DFT (PBEsol) run on CoNi3Si4 [Pm], +3% biaxial strain in the (010) plane finished: mean atomic volume = 11.9 Å^3/atom
AM05 run on CuInO2 [P4mm] (remark: doubtful) finished: mean atomic volume = 11.8 Å^3/atom [experiment: CuInO2 (R-3m): volume 13.60 Å³/atom (diffraction)]